Simulation summary

| compound | space group | case | observed | theory | result |
|---|---|---|---|---|---|
| Fe2ScVO6 | R3 | - | - | r2SCAN+U | energy of formation -2.40 eV per atom |
| K3Sb4As3 | P-3 | - | - | GGA-PBE | energy of formation -0.29 eV per atom |
| Cs2InCrCl6 | Fm-3m | - | - | r2SCAN+U | net moment 0.00 μB per atom |
| OsO2 | C2/m | - | OsO2 (P42/mnm): volume 10.75 Å³/atom (diffraction) | GGA-PBEsol | volume 10.4 Å³ per atom |
| Na3YBr6 | P21/c | - | - | r²SCAN | calculated least direct gap 4.84 eV |
| CrO2F2 | Fdd2 | compare: mixture | CrO2F2 (P21/c): volume 12.49 Å³/atom (153 K, diffraction) | DFT-LDA | volume in LDA 14.68 Å³ per atom; formation energy in LDA -2.069 eV per atom |
| wurtzite-derived Zn2SbN3 | Cmc2_1 | - | - | GGA-PBE | volume 13.3 Å³ per atom |
| LiLaMn5Ge4 | Cmmm | - | - | r²SCAN | density 5.88 g/cm³; energy above competing phases 41 meV/atom; cohesive energy 3.76 eV/atom; states at Fermi level 0.46 per eV per atom |